When stannite Cu₂HgGeS₄ (#121) is calculated with r2SCAN, the V/N is 19.9 Å^3/atom. Experiment gives Cu2HgGeS4 (I-42m) a volume of 19.84 Å³/atom (diffraction).